DFT results

When Pt7Te6 (R-3m, #166) is calculated with r2SCAN+D4, the crystal density is 12.08 g/cm3, the decomposition energy (negative if stable) is 34 meV atom⁻¹ and the electronic density of states at the Fermi level N(EF) is 0.47 per eV per atom.
We ran r2SCAN on Sc3CS2 (P-3m1, #164) and found that its net spin moment is 0.00 Bohr magnetons per atom.
When RbMoF4 (P21/c, #14) is calculated with HSE06, the calculated minimum direct band gap is 4.11 eV.
When Zr2TiN4 (Pnma, #62) is calculated with HSEsol, the ΔHf is -1.72 eV atom⁻¹.
We ran perturbation theory (r2SCAN) on BiInSnGeTe6 (P-3, #147) (temperature: 900, bands: hse06, carriers: electrons, doping: 19) and found that its high-frequency dielectric constant ε∞ used in the AMSET calculation is 13.8.
When AgScS2 (P3m1, #156) is calculated with r2SCAN+rVV10, the shear modulus G is 17 GPa and the modulus of elasticity in tension is 49 GPa.
When K2PdP2 (Cmcm, #63) is calculated with r2SCAN+rVV10, the crystal density is 3.19 g/cm3, the decomposition energy (negative if stable) is -64 meV atom⁻¹ and the cohesive energy per atom is 3.30 eV atom⁻¹. As measured, it has a density of 3.142 g/cm³ (K2PdAs2 type, X-ray).
When Be2ClF7 (Cc, #9) is calculated with r2SCAN+rVV10, the K0 is 17 GPa.
We ran HSE06 on KYMg4S6 (R-3m) and found that its ΔHf is -1.72 eV atom⁻¹.
When niobium iron antimonide half-Heusler is calculated with DD-r2SCANH with spin-orbit coupling, the calculated band gap is 0.97 eV. Measurements on it find a band gap of 0.41 eV (room-temperature FTIR reflectance).
When the (001) surface plane of PaSn4 (P4/mmm, #123) is calculated with PBEsol, the E_vac − EF is 4.44 eV.
When Na7Ge3Se7 (P-1, #2) is calculated with r2SCAN+rVV10, the ΔHf is -0.95 eV atom⁻¹.
We ran r2SCAN on Zn2TaN3 (Imm2, #44) and found that its crystal density is 7.81 g/cm3, its decomposition energy (negative if stable) is -103 meV atom⁻¹ and its cohesive energy per atom is 4.90 eV atom⁻¹.
We ran r2SCAN+U on AlCr12Rh7O48 (R3, #146) and found that its shear modulus G is 30 GPa and its modulus of elasticity in tension is 71 GPa.
When strontium germanate (Pm-3m, #221) is calculated with r2SCAN, the ΔHf is -2.44 eV atom⁻¹.
When BaAg2Se2 (Pnma, #62) is calculated with HSE06+D3, the calculated band gap is 1.19 eV.
We ran Boltzmann equation in r2SCAN, with Rh's mass set to 27 on YRh(BO3)2 (R-3, #148) (temperature: 300, mass of: Rh, mass: 27.0) and found that its relative coherence contribution to the lattice thermal conductivity at 300 K (BTE, r2SCAN, one element's mass changed) is 2.52 %, its four-phonon contribution to the total scattering rate of heat-carrying phonons at 300 K with one element's mass modified (BTE, r2SCAN) is 3.6 %, its phonon mean free path at 50% cumulative lattice thermal conductivity at 300 K (BTE, r2SCAN, one element's mass changed) is 54.3 nm, its κL along a at 300 K (BTE, r2SCAN, one element's mass modified) is 13.94 W/(m·K), its b-axis lattice thermal conductivity at 300 K (BTE, r2SCAN) with the atomic mass of one element changed is 13.94 W/(m·K) and its κL along c at 300 K (r2SCAN BTE, mass of one atomic species changed) is 10.80 W/(m·K).
We ran HSE06 on Sn3WO6 (C2/m, #12) and found that its ΔHf is -1.55 eV atom⁻¹.
We ran r2SCAN on Co2TaAl (Fm-3m) and found that its ΔHf is -0.50 eV atom⁻¹.
We ran r2SCAN on L21 Fe2TaGa (no spin) and found that its crystal density is 11.95 g/cm3 and its cohesive energy per atom is 5.18 eV atom⁻¹.
When thallium hexafluorophosphate (R-3, #148) (start: r²SCAN) is calculated with GW (G₀W₀@r2SCAN), the calculated band gap is 10.05 eV.
We ran r2SCAN+U on KNbWO6 (F-43m, #216) and found that its net spin moment is 0.00 Bohr magnetons per atom.
When Bi2SeS2 (Pnma) is calculated with Meep, on r2SCAN with the gap of HSE06, the wire grid polarizer contrast ratio at 365 nm is 53.5 dB and the wire-grid polarizer transmittance at 365 nm is 55 %.
When AlGeBO5 (Pnnm, #58) (temperature: 300) is calculated with Boltzmann equation in r2SCAN, the r2SCAN BTE lattice thermal conductivity at 300 K, averaged over x, y and z is 19.46 W/(m·K), the smallest principal value of the lattice thermal conductivity tensor at 300 K calculated with the r²SCAN functional is 15.5 W/(m·K), the lattice thermal conductivity anisotropy ratio κ_max/κ_min at 300 K (BTE, r2SCAN) is 1.49, the mean fractional phonon linewidth at T = 300 K from r²SCAN Boltzmann transport calculations is 1.16 % and the Wigner coherence term as a fraction of the total lattice thermal conductivity at 300 K (r2SCAN, Boltzmann transport) is 3.09 %.
When the (312) surface plane of Hf2Ni (I4/mcm, #140) (no spin) is calculated with r2SCAN, the E_vac − EF is 3.92 eV.
We ran r2SCAN on CsBaSb (Pnma, #62) and found that its calculated band gap is 1.66 eV.
We ran r2SCAN+rVV10 on Ba7O6 (P-3m1, #164) and found that its crystal density is 5.76 g/cm3, its decomposition energy (negative if stable) is 20 meV atom⁻¹, its cohesive energy per atom is 5.11 eV atom⁻¹ and its electronic density of states at the Fermi level N(EF) is 0.21 per eV per atom.
When the (111) surface plane of beryllium chloride (Pa-3, #205) is calculated with r2SCAN, the surface energy is 0.31 J m-2.
When SrCa2H6 (P-3m1, #164) is calculated with HSE06+D3, the net spin moment is 0.00 Bohr magnetons per atom.
When Zr6ON2 (Pnnm, #58) is calculated with PBEsol, the logarithmically averaged phonon energy ħω_log is 23.4 meV, the clean-limit London penetration depth is 105 nm, the clean-limit coherence length is 66 nm, the Fermi-surface variation of the superconducting energy gap Δ is 45 % and the λep⟨(ħω)²⟩ is 520 meV².
When Lu2Y (P6/mmm, #191) is calculated with r2SCAN, the ΔHf is 0.10 eV atom⁻¹.
We ran HSE06 on Ba2AgP (Fm-3m, #225) and found that its calculated minimum direct band gap is 0.93 eV and its crystal density is 5.47 g/cm3.